Simulation summary

Within Stillinger-Weber (force field), Cd2 Hg4 S3 Se3 [Cm] is found to have a minimum optical phonon frequency ω$_{min}$ at the Γ point (imaginary modes negative) of 49.85 cm^-1.
Ag2 Bi3 In1 [Amm2] ((001) in-plane biaxial strain of +1.5%) was studied in DFT-PBEsol, where its atomic volume equals 25.7 A^3/atom.
Fe6 Ga1 Ge1 [P4/mmm] was studied in DFT-PBEsol, where its magnetization M equals 1.66 μ_B/atom.
ordered Sn$_{0.2}$Ge$_{0.8}$Se$_{0.6}$Te$_{0.4}$ [I4mm] ((110) in-plane biaxial strain of +2%) was studied in DFT-PBEsol, where its E$_{strained}$ − E$_{unstrained}$ equals 7.339 meV per atom and its mean in-plane normal stress in the tension-positive convention equals 2.324 GPa.
Rh1 Tl8 U2 [P4/mmm] was studied in OFR2, where its magnetization M equals 0.41 μ_B/atom.
Within PBE0, C2 N2 O3 [Pnma] is found to have a theoretical VBM–CBM gap of 5.06 eV.
Al$_{4}$CO$_{4}$ (aluminum tetraoxycarbide) [Cmc2$_{1}$] (shear strain of +4.5% between the [010] and [100] directions) was studied in DFT-PBEsol, where its electron band mass equals 0.38 mₑ.
Co5 Mo2 Rh1 [Amm2] ((010) in-plane biaxial strain of +2%) was studied in HSE03, where its DOS within ~0.2 eV of E$_{F}$ equals 0.587 states/eV per atom, its spin polarization near E$_{F}$ equals 19.65 % and its highest spin magnetic moment among all atomic sites equals 1.745 μ_B.
Ga1 Ni1 Rh1 Zn1 [F$\bar{4}$3m] ((110) in-plane biaxial strain of +3.6%) was studied in DFT (LDA), where its DOS within ~0.2 eV of E$_{F}$ equals 0.426 states/eV per atom, its average band velocity magnitude at E$_{F}$ equals 5.217 10⁵ m/s, its E$_{strained}$ − E$_{unstrained}$ equals 23.93 meV per atom and its mean in-plane normal stress in the tension-positive convention equals 8.265 GPa.
PbO (lead(II) oxide) [P4/nmm] was studied in r²SCAN+rVV10, where its atomic volume equals 18.4 A^3/atom. When PbO (P4/nmm) is measured, the volume is 19.84 Å³/atom (diffraction).
Within DFT (r2SCAN), Cr2 S8 Sr3 [R$\bar{3}$m] is found to have a density of 3.345 g/cm³, a mean nearest-neighbor separation of 2.313 Å, an a-axis lattice constant of 6.519 Å, a unit-cell parameter c of 25.23 Å and a mean first-shell distance at the S site of 2.109 Å.
Within r²SCAN+rVV10, Au1 Cu1 Ni2 Sn4 [P$\bar{3}$1m] is found to have a DOS within ~0.4 eV of E$_{F}$ of 0.407 states/eV per atom and a configurational energy (P$\bar{3}$m1 ordering taken as zero) of 9.399 meV per atom.